First-principles data

Crystal	Symmetry	Case	Method	Remark	Result	experiment
KFrI2	R-3m	+3% biaxial strain in (0001), no Poisson relaxation	PET-MAD-S 1.6 (machine-learned potential)	-	energy relative to the unstrained cell 5.127 meV/atom; mean in-plane stress, positive in tension 0.476 GPa	-
MoBr3	R-3c	-	r²SCAN+rVV10	not the ground state	volume 26.4 Å³/atom	MoBr3 (Pmmn): volume = 28.70 Å³/atom (298 K, diffraction)
PbLaO2Br	I4mm	under biaxial strain of +1% in the (001) plane	DFT-PBEsol	without LO-TO splitting	top optical phonon 412 cm-1	-
Hf3Si2	P4/mbm	+1% biaxial strain in (001), no Poisson relaxation	DFT-PBEsol	without LO-TO splitting	top optical phonon 401 cm-1	-
ZnCd4STe4	R3m	under biaxial strain of -1.5% in the (11-20) plane	DFT-HSE06	-	lattice constant a 4.448 Å; lattice constant c 54.29 Å; density 5.584 g/cm³; mean distance to the nearest neighbour 2.679 Å; shortest distance from Zn to its first shell of neighbours 2.641 Å; longest distance from Zn to its first shell of neighbours 2.709 Å	-
ZrPdCuSn	F-43m	-	AM05	-	density of states within about 0.2 eV of the Fermi level 0.359 states/eV per atom; mean Fermi velocity 6.338 10⁵ m/s	-
CdRh2Ba	R-3m	-	DFT-r2SCAN	-	volume 25.5 Å³/atom	-
CoCaAgH6	F-43m	-	DFT-PBEsol	-	static permittivity 11.6	-